Benchmark for LaS2 (Pnma)

Volume. Calculations give 23.2 Å³/atom with MACE-MPA-0 (machine-learned potential), 23.01 Å³/atom with r2SCAN+D3(BJ)-ATM, 22.15 Å³/atom with GGA-PBEsol, 23.06 Å³/atom with HSE06 and 23.32 Å³/atom with r²SCAN. Experiment gives 22.93 Å³/atom (diffraction).